{"compound": "MnPt4Cu3", "space_group": "I4/mmm", "method": "r²SCAN", "bulk modulus [GPa]": 204}
{"compound": "Mn3Cu3S8", "space_group": "R-3m", "method": "r²SCAN", "bulk modulus [GPa]": 86}
{"compound": "Na2Sb2C2O4F6", "space_group": "C2/c", "method": "r²SCAN", "bulk modulus [GPa]": 28}
{"compound": "Co2Cs3F9", "space_group": "C2/c", "method": "r2SCAN+U", "bulk modulus [GPa]": 24}
{"compound": "Gd4Te7", "space_group": "P-42m", "method": "r²SCAN", "bulk modulus [GPa]": 57}
{"compound": "CaLiH", "space_group": "P4/nmm", "method": "r²SCAN", "bulk modulus [GPa]": 21}
{"compound": "MoSi2-type Al2Os", "method": "r²SCAN", "bulk modulus [GPa]": 206}
{"compound": "Gd2S3-type scandium oxide", "method": "r²SCAN", "bulk modulus [GPa]": 182, "expt.": "Sc2O3 (Ia-3): bulk modulus = 188 GPa (isothermal)"}